At the r2SCAN level, BaSrIn2Al2Te8 (No. 89) shows a lattice constant a of 8.570 Å, a lattice constant c of 7.053 Å, a density of 4.902 g/cm³ and a mean distance to the nearest neighbour of 2.806 Å. According to HSE06@PBE, MgIn2S4 (magnesium indium sulfide) (No. 186) has a theoretical smallest direct gap of 1.506 eV. According to LAK, ZrSc3N4 (No. 221) has a density of states within about 0.2 eV of the Fermi level of 0.138 states/eV per atom. At the PBEsol level, V2MoGe2 (No. 127) (biaxially strained by +1% in the (110) plane) shows a density of states within about 0.2 eV of the Fermi level of 0.942 states/eV per atom, an energy relative to the unstrained cell of 2.368 meV/atom and a mean in-plane stress, positive in tension of 2.906 GPa. According to r2SCAN, Sr2Cu3O5 (No. 71) (-2.25% biaxial strain parallel to (001), zero out-of-plane strain) has a density of states within about 0.2 eV of the Fermi level of 0.344 states/eV per atom and a mean in-plane stress, positive in tension of -7.821 GPa. At the B3LYP level, C20H10N4S2 (P-1) (at 1 GPa) shows a theoretical smallest direct gap of 1.753 eV. At the LDA level, In2O3 (indium oxide) (No. 36) (biaxially strained by +3% in the (001) plane) (remark: doubtful) shows a hole mass (harmonic mean over directions) of 2.352 m_e. According to r2SCAN, Ca2Au2Ga3Al (No. 8) (pressure: 8 GPa) has a density of states within about 0.2 eV of the Fermi level of 0.272 states/eV per atom. According to vdW-DF, Zr2WSi2 (No. 127) has a density of states within about 0.2 eV of the Fermi level of 0.368 states/eV per atom. At the rVV10 level, S (sulfur) (No. 139) (pressure: 3 GPa) shows a volume of 21 Å³/atom. Measurements on S (Fddd) at ambient pressure find a volume of 25.76 Å³/atom (298 K, diffraction). At the r2SCAN+D3(BJ) level, C10H8N2O2S (No. 2) shows a formation energy of -0.1 eV/atom. At the PBEsol level, BaNa6Sb (R-3m) shows a density of states within about 0.2 eV of the Fermi level of 0.566 states/eV per atom. According to PBEsol, W2Hf3C5 (R-3m) has a formation energy of -0.6 eV/atom. At the PBEsol+SOC level, Eu2O2Se (No. 164) (in the unit cell of Eu2O2S) shows a net magnetic moment of 2.4 μB/atom. According to HSE06, Ag3VTe4 (No. 215) has a lattice constant a of 6.496 Å, a density of 5.360 g/cm³ and a mean distance to the nearest neighbour of 2.638 Å. At the HSE06@PBE level, hexagonal potassium bismuthide (No. 194) (pressure: 4 GPa) shows a theoretical smallest direct gap of 1.028 eV. According to HSE06+D3(BJ), V3Se2Te4 (P3m1) (spins ferromagnetic) has a density of states within about 0.2 eV of the Fermi level of 0.110 states/eV per atom, a spin polarisation near the Fermi level of 20.44 % and a largest spin moment on one atom of 1.477 μB. According to r2SCAN+D3(BJ), Hf3TaS2Te5Se (No. 6) (+3% biaxial strain parallel to (010), zero out-of-plane strain) has a mean distance to the nearest neighbour of 2.680 Å, a shortest distance from Ta to its first shell of neighbours of 2.596 Å and a longest distance from Ta to its first shell of neighbours of 2.873 Å. According to r2SCAN, Nb2MoNi (P4/mmm) has a density of states within about 0.2 eV of the Fermi level of 0.927 states/eV per atom. At the r2SCAN level, Y2Pt3PdGa2 (No. 156) shows a volume of 19 Å³/atom. At the evGW0@r2SCAN level, MgS (P3m1) shows a theoretical band gap of 5.5 eV. At the HSE06 level, LaNi (Cmcm) (+2% biaxial strain in the (001) plane) shows a density of states within about 0.2 eV of the Fermi level of 0.709 states/eV per atom and a mean Fermi velocity of 4.308 10⁵ m/s. According to WC, ZnAlPSe (No. 160) has a hole mass (harmonic mean over directions) of 0.295 m_e, a shear modulus (Hill average) of 37.30 GPa, a Young's modulus (Hill average) of 95.64 GPa, an elastic constant C11 of 130.4 GPa and an elastic constant C12 of 48.48 GPa. At the HISS level, HgTe (P63/mmc) (at 1 GPa) (remark: doubtful: it relaxed to a cell whose proportions differ from the given one's by over 8%) shows a volume of 34 Å³/atom. As measured, HgTe (F-43m) at ambient pressure has a volume of 33.70 Å³/atom (diffraction).